DFT-PBE predicts that Ir11Ni (P-6m2) (-1.2% uniaxial strain along [1-100]) (remark: doubtful) has a strain energy per atom of 3.168 meV per atom.
DFT-r2SCAN gives CdHgZn2S4 (P3m1) (-1% biaxial strain in the (0001) plane) a calculated band-gap energy of 0.92 eV.
PBE+D3(BJ) predicts that Mo2SeTe3 (P3m1) has an average volume per atom of 23.0 A^3/atom.
DFT-PBE gives Ga2Cu9Ni2Sb (Amm2) a cell length a of 4.244 Å, a length of lattice vector b of 18.48 Å and a c-axis lattice parameter of 4.617 Å.
PW91 gives NaLiTaNbO6 (R3) an effective mass of electrons of 1.05 m₀.
rev-vdW-DF2 predicts that MgGeO2 (P4/nmm) has a formation energy from the elements of -1.86 eV per atom.
EAM (force field) gives W3Mo (Fm-3m) (+1% (001) biaxial strain) a strain energy per atom of 5.323 meV per atom and an avg. in-plane stress (+ = tension) of 5.311 GPa.
DFT-PBEsol predicts that RuSrO3 (Cmcm) has a formation energy from the elements of -1.86 eV per atom.
WC gives Ti2PbSrO6 (I-42m) (remark: doubtful) an effective mass of electrons of 0.62 m₀.
DFT (LDA) gives an atomically thin sheet of WNbTe4 (under an in-plane biaxial strain of +3%) an electron work function of 5.26 eV.
DFT-PBE predicts that AlMo4Se8 (F-43m) has a net magnetic moment μ of 0.07 Bohr magnetons per atom.
PET-OMat-S (machine-learned potential) gives CoRhAl2 (P4/mmm) (remark: without LO-TO splitting) a highest optical phonon frequency at Γ of 365 cm^-1.
r²SCAN+rVV10 predicts that Zr2Ti2VN5 (R-3m) (+1.6% biaxial strain in the (0001) plane) has a D(E) averaged from about 0.2 eV below to about 0.2 eV above E_F of 0.484 states/eV per atom.
DFT-PBEsol predicts that CdNiCs6O2 (P-6m2) (-0.5% (10-10) biaxial strain) has a net magnetic moment μ of 0.09 Bohr magnetons per atom.
DFT-r2SCAN gives Li2Ca (Fd-3m) a bulk modulus of 16 GPa.
DFT-PBE gives an atomically thin sheet of PbSe (under an in-plane biaxial strain of +2%) a hole effective mass (harmonic mean over directions) of 0.143 m₀.
PBE+D3(BJ) gives WS3 (Pm-3m) a D(E) averaged from about 0.2 eV below to about 0.2 eV above E_F of 0.630 states/eV per atom, an average v_F of 5.323 10⁵ m/s and an E − E(P4/nmm) of 42.84 meV per atom.
DFT-PBEsol predicts that SnRb2Cl6 (Fm-3m) (at 1 gigapascals) (remark: doubtful) has a hole effective mass (harmonic mean over directions) of 1.281 m₀.
DFT (LDA) gives BiReO4 (Cmcm) an average volume per atom of 13.1 A^3/atom. Experiment gives BiReO4 (Cmcm) a volume of 13.20 Å³/atom (diffraction).
MACE-MPA-0 (machine-learned potential) predicts that CaPbNb2O6 (P4/mmm) has a G_VRH of 50.70 GPa, a Hill-averaged Young's modulus of 138.5 GPa, an E − E(P4mm) of 3.36 meV per atom, a ν_H of 0.365, a longitudinal acoustic velocity (polycrystalline average) of 6.057 km s⁻¹ and a transverse sound velocity v_t of the polycrystalline aggregate of 2.789 km s⁻¹.
DFT-r2SCAN predicts that OsHfSi (P-62m) ([11-20] axis strained uniaxially by -2.4%) has a cell length a of 6.580 Å, a c-axis lattice parameter of 3.761 Å, a calculated density of 14.22 g/cc, a mean nearest-neighbour distance of 2.556 Å, a shortest Si–neighbor distance in the first coordination shell of 2.461 Å and a longest Si bond length in the first coordination shell of 2.747 Å.
DFT-PBEsol predicts that Sc4GaN5 (R3m) has an average volume per atom of 13.7 A^3/atom.
TPSS gives Mg4SeTe3 (R3m) a calculated lowest direct bandgap of 2.244 eV.
PW91 gives PtTlRbI6 (F-43m) (remark: doubtful) a hole effective mass (harmonic mean over directions) of 0.855 m₀.